Calculated properties

With r2SCAN, we obtain for Fe5Al4 (space group I4/mmm, no. 139) a total magnetic moment per atom of 1.4 Bohr magnetons per atom.

Experimentally, Zr3Ir (I-42m) has a volume of 20.59 Å³/atom (diffraction). With PBE, we obtain for Zr3Ir (space group I-42m, no. 121) an atomic volume of 21 Å³ per atom.

With PET-MAD corrected by r²SCAN, we obtain for Ba2Nb5O9 (space group P4/mmm, no. 123) (temperature: 1200) a mean linear thermal expansion coefficient from 300 to 1200 K by molecular dynamics with a DFT-corrected potential of 9.8 ppm/°C, an axial CTE anisotropy α_max − α_min (300–1200 K, MD with a DFT-corrected potential) of 0.5 ppm/°C and a magnitude of the mean linear thermal expansion coefficient from 300 to 1200 K of 9.8 ppm/°C.

With DD-r²SCANH with spin-orbit coupling, we obtain for RbAs (space group P212121, no. 19) an offset of the lowest direct gap above the band gap computed with DD-r²SCANH of 0.00 eV.

Calculations on LuOBr (space group P4/nmm, no. 129) with optB86b-vdW yield an energy cost of exfoliation per unit area (ΔE_exf) of 19.5 meV Å⁻².

Calculations on MgMnO3 ilmenite with r²SCAN+rVV10 yield a computed bandgap of 2.8 eV.

With r²SCAN+rVV10, we obtain for Rb3NaO2 (space group Ibam) an atomic volume of 24 Å³ per atom.

With r²SCAN+D4, we obtain for B2H5Cl (space group P21/m, no. 11) an atomic volume of 12 Å³ per atom.